| compound | symmetry | method | V/N [A^3/atom] | measured |
|---|---|---|---|---|
| Ir1 Rh2 | P-3m1 | MACE-MPA-0 (machine-learned potential) | 14.2 | - |
| SnGe3 | C2/m | PET-OMat-S (machine-learned potential) | 27.0 | - |
| Ge4 Si4 Ta1 Ti2 Zr1 | C222 | DFT (PBEsol) | 15.3 | - |
| La1 Lu5 O12 Sc2 | Cm | DFT (PBEsol) | 13.2 | - |
| matlockite-type BiOI | - | PET-MAD-S 1.6+D3(BJ) (machine-learned potential) | 24.1 | volume 24.34 Å³/atom (295 K, diffraction) |
| LuGaO3 | R3c | r2SCAN meta-GGA | 11.2 | - |
| TaPO5 | C2/c | r2SCAN meta-GGA | 12.7 | TaPO5 (P21/c): volume 14.08 Å³/atom (diffraction) |
| ordered Si0.75Ge0.25O2 | C2 | rigid-ion Morse (force field) | 14.5 | - |
| ilmenite-type MgGeO3 | R-3 | r2SCAN meta-GGA | 9.7 | volume 9.67 Å³/atom (diffraction) |
| O4 Sn1 Ti1 | P21/c | rigid-ion Morse (force field) | 10.5 | - |
| Cl2 I1 Na3 | C2/c | DFT (PBEsol) | 25.6 | - |
| CoCu | P-6m2 | DFT (PBE) | 11.5 | - |
| Al2 As5 Ga1 In2 | Cm | PBE+D3 | 25.7 | - |
| In | Im-3m | PET-OMat-S (machine-learned potential) | 27.7 | In (I4/mmm): volume 25.49 Å³/atom (diffraction) |
| Pd2 Pt1 | I4/mmm | MACE-MPA-0 (machine-learned potential) | 15.5 | - |
| chalcopyrite CuInSe2 | I-42d | PET-OMAD-S (machine-learned potential) | 24.1 | volume 24.29 Å³/atom (diffraction) |
| Ni5 Pt1 | Pmmm | DFT (PBE) | 11.8 | - |
| C4 Pb1 Si4 Sn1 | R3m | rev-vdW-DF2 | 14.2 | - |
| Ti3CN2 | Immm | DFT (PBEsol) | 9.5 | - |
| ordered Cd0.5Hg0.5Se | Pmn21 | DFT (PBE) | 30.2 | - |
| O6 Pb1 Sb2 | P-31m | r2SCAN+rVV10 | 14.5 | volume 14.49 Å³/atom (diffraction) |
| Ga2 N2 Sc3 Ta3 | Amm2 | DFT (PBEsol) | 15.1 | - |
| Mo1 S3 Se3 W2 | Cm | PET-OMat-S+D3(BJ) (machine-learned potential) | 18.7 | - |
| Hf1 O8 Si2 Zr1 | C222 | r2SCAN meta-GGA | 11.3 | - |